In experiments on GeS0.5Se0.5 (alloy, Pnma), the ionisation energy is 5.6 eV (XPS). At the DFT (LDA) level, a 2D slab of ordered GeS$_{0.5}$Se$_{0.5}$ (space group Pmc2$_1$) (1-layer) (remark: doubtful) shows an ionization potential of 4.78 eV.